First-principles data

| compound | space group | case | functional | remark | result | experiment |
|---|---|---|---|---|---|---|
| Ti3ReRh2 | P-3m1 | - | r2SCAN | - | density ρ 10.05 g/cm³; energy above the convex hull of competing phases 29 meV atom⁻¹; cohesive energy 6.16 eV/atom; density of states at the Fermi energy 0.86 per eV per atom | - |
| fluorite-type CoSi2 | Fm-3m | (331) surface, no spin | PBEsol | - | work function 4.94 eV | CoSi2 (Fm-3m): work function 4.4 eV (approximate mid-value of reported values) |
| orthorhombic BaGeO$_3$ | - | - | r2SCAN+rVV10 | - | magnetic moment per atom 0.00 μB per atom | - |
| SnCaO$_2$ | Pmmn, No. 59 | - | r2SCAN+rVV10 | - | density ρ 4.37 g/cm³; energy above the convex hull of competing phases 219 meV atom⁻¹; cohesive energy 5.08 eV/atom | - |
| AlSiCN | Pmn2$_1$, No. 31 | - | HSE06 | - | calculated band-gap energy 4.02 eV | - |
| Rb2Ge2O5 | C2/c | - | HSE06 | - | calculated band-gap energy 5.02 eV | - |
| La6Ir2Pt | P-31m | (10-12) surface | PBEsol | - | surface energy γ 0.84 J m-2 | - |
| Ir$_2$CaO$_6$ | P$\bar{3}$1m, No. 162 | - | HSE06 | - | calculated E$_g$^dir 1.74 eV; density ρ 7.43 g/cm³; energy above the convex hull of competing phases 20 meV atom⁻¹ | - |
| Zr2CTe | R3m | - | r2SCAN | - | E$_f$ -1.03 eV/atom | - |
| Al$_3$Co$_4$Fe(104) | P4/mmm, No. 123 | - | RPBE | - | surface energy γ 2.00 J m-2 | - |
| AlNdBa$_2$O$_5$ | P2$_1$, No. 4 | - | r2SCAN+rVV10 | - | E$_f$ -3.31 eV/atom | - |
| Ba6SnNb4O18 | R-3m | - | r2SCAN+rVV10 | - | bulk elastic modulus 133 GPa | - |
| Ni8Zn | Immm | elements: metals | r2SCAN+rVV10 | - | lowest antisite pair formation energy -0.17 eV | - |
| InZn$_2$Zr$_2$ | Cmmm, No. 65 | - | r2SCAN | - | modulus of rigidity (G) 66 GPa; Young's modulus (Y) 164 GPa | - |
| Bi2Sn3Te2S4 | R-3m | - | r2SCAN+rVV10 | - | atomic volume 27.6 Å^3/atom | - |
| Ni$_5$B$_2$(30$\bar{1}$) | C2/c, No. 15 | nonmagnetic calculation | r2SCAN | - | work function 4.95 eV | - |
| RhScTe | F$\bar{4}$3m, No. 216 | - | r2SCAN | - | density ρ 7.40 g/cm³; energy above the convex hull of competing phases -83 meV atom⁻¹; cohesive energy 5.11 eV/atom | - |
| zircon-type VPrO$_4$ | - | - | r2SCAN+rVV10 | - | density ρ 4.82 g/cm³; energy above the convex hull of competing phases -233 meV atom⁻¹ | density 4820 kg/m³ |
| GaPd$_2$Dy | Pnma, No. 62 | - | r2SCAN | 4f moments left out | magnetic moment per atom 0.00 μB per atom | - |
| Zn$_2$Mg$_4$Ca | I4/mmm, No. 139 | - | r2SCAN | - | E$_f$ -0.02 eV/atom | - |
| Y$_4$Te$_2$Br$_3$ | P$\bar{3}$m1, No. 164 | - | optB86b-vdW | - | E$_f$ -1.35 eV/atom | - |
| Mg$_2$TeI$_2$ | R$\bar{3}$m, No. 166 | - | HSE06+D3 | - | calculated band-gap energy 2.35 eV | - |
| Nb$_3$B$_4$ | Immm, No. 71 | - | PBEsol | - | atomic volume 10.3 Å^3/atom | volume 10.97 Å³/atom (diffraction) |
| SnCuLi$_2$(221) | Fm$\bar{3}$m, No. 225 | - | r2SCAN | - | surface energy γ 0.57 J m-2 | - |
| ThMn$_4$Cu$_3$O$_{12}$ | Im$\bar{3}$, No. 204 | - | r2SCAN | - | atomic volume 9.9 Å^3/atom | volume 9.96 Å³/atom (diffraction) |
| HgAuPd$_2$(211) | Fm$\bar{3}$m, No. 225 | - | RPBE | - | surface energy γ 0.76 J m-2 | - |
| Ho5BTe4 | I4 | - | r2SCAN | - | atomic volume 27.0 Å^3/atom | - |
| BeHf6N4 | C2/m | (10-1) surface | r2SCAN | - | surface energy γ 1.64 J m-2 | - |
| NbHfC | Pmn2$_1$, No. 31 | isolated Cu solute atom | r2SCAN | - | E$_{sol}$(Cu) 2.74 eV; ΔH$_{sol}$(Cu) at saturation 2.83 eV; Cu impurity relaxation volume Ω$_{rel}$ -4.3 Å³; enthalpy of solution at saturation relative to that from the pure element 0.09 eV | - |
| HfTa2N | P4/nmm | temperature: 1600 | PET-MAD | - | maximum minus minimum axial CTE (300–1600 K, uMLIP MD) 6.4 ppm/°C | - |
| ordered Ba$_{0.875}$Ca$_{0.125}$Zn$_2$O$_3$ | Fmmm, No. 69 | - | r2SCANh | - | calculated E$_g$^SOC 2.90 eV; density ρ 6.47 g/cm³; energy above the convex hull of competing phases 43 meV atom⁻¹ | - |
| Bi$_2$Zr(051) | Pnnm, No. 58 | - | r2SCAN | - | work function 4.23 eV | - |